Compound, Space group, Case, Method, Remark, Result, expt.
Sr₂Cr₂O₅, Pmmm, treated as non-magnetic, DFT (PBEsol), -, E − E(FM start) 209.7 meV per Cr atom, -
TiZrS₂Se₂, P-3m1, -, HSE06+D3(BJ), -, calculated electronic band gap 0.74 eV, -
iron mononitride, I4/mmm, -, PET-OMat-S (machine-learned potential), -, bulk modulus B0 216 GPa, "FeN (P63/mmc): bulk modulus 185 GPa (single crystal, single-crystal synchrotron XRD in a diamond anvil cell)"
CoPtAl₆, R3m, -, EAM (force field), doubtful: it relaxed to a cell whose proportions differ from the given one's by over 8%, V/N 15.6 Å³/atom, -
anticotunnite lithium oxide, -, at 8 GPa, hybrid DFT (HSE06), -, calculated electronic band gap 8.40 eV, Li2O (Fm-3m) at ambient pressure: band gap 8.0 eV (single crystal)
VSeS, Pm, -, BEEF-vdW, -, net magnetization 0.25 Bohr magnetons per atom, -
B₂PAs, I-42d, "under uniaxial strain of +1.6% in the [001] direction, other dimensions fixed", GFN1-xTB (tight binding), -, conduction-band effective mass 0.40 m_e, -
Tl2ZnF4, I4/mmm, +2% biaxial strain in the (001) plane, DFT (PBEsol), -, strong-absorption onset (α = 10 μm⁻¹) 3.853 eV; reflectance R at λ = 589 nm 11.92 %; index of refraction at 589 nm 2.054; k at 589 nm 0.000; index of refraction at 193 nm 1.906; k at 193 nm 1.114, -
Y₄TiSb₅, I4/m, -, MACE-MPA-0 (machine-learned potential), -, elastic stiffness constant C44 23.85 GPa; Poisson's ratio (Hill) 0.252; polycrystalline longitudinal sound velocity 4.286 km/s; transverse elastic wave velocity in the polycrystal 2.469 km/s; Debye temperature derived from elastic moduli 268.0 K, -
Eu₂Zn₂SiGe, P-6m2, -, DFT (r2SCAN), -, calculated electronic band gap 0.00 eV, -
Au5Ga3, P4/mmm, on the lattice of Au5Al3, r²SCAN+SOC, -, density of electronic states g(E) within roughly 0.2 eV on either side of the Fermi level 0.279 states/eV per atom, -
BaTiAs₂O₈, C2/m, -, DFT-LDA, -, strong-absorption onset (α = 10 μm⁻¹) 3.494 eV; reflectance R at λ = 589 nm 13.76 %; index of refraction at 589 nm 2.179; k at 589 nm 0.000; index of refraction at 193 nm 2.038; k at 193 nm 0.852, -